Calculated properties

Tl-2212 (Tl₂Ba₂CaCu₂O₈); r²SCAN+rVV10; spin moment of Cu 0.42 μB
chalcocyanite (CuSO₄); r2SCAN meta-GGA; spin moment of Cu 0.71 μB [measured: ordered moment 0.83 μB (for Cu, 4.2 K)]
orthorhombic LiCuVO₄; r²SCANh; spin moment of Cu 0.73 μB [measured: ordered moment 0.31 μB (orthorhombically distorted inverse spinel, single crystal, for Cu, elastic neutron diffraction)]
Ba₂CuTeO₆ (space group C2/m); HSE06+D3; spin moment of Cu 0.74 μB
BaY2CuO5 (space group Pnma); r²SCAN+U; spin moment of Cu 0.65 μB [measured: ordered moment 0.55 μB (orthorhombic Pnma, for Cu, neutron diffraction)]
dolerophanite (Cu₂O(SO₄)); vdW-DF3-opt2; spin moment of Cu 0.49 μB [measured: ordered moment 0.86 μB (monoclinic dolerophanite, for Cu, 1.5 K, neutron powder diffraction)]
T′-Nd₂CuO₄; PBE+D3 (remark: 4f moments left out); spin moment of Cu 0.00 μB [measured: ordered moment 0.46 μB (for Cu, neutron scattering)]
haydeeite (Cu₃Mg(OH)₆Cl₂); rVV10; spin moment of Cu 0.61 μB
CuAs₂O₄ (space group P4₂/mbc); vdW-DF3-opt2; spin moment of Cu 0.62 μB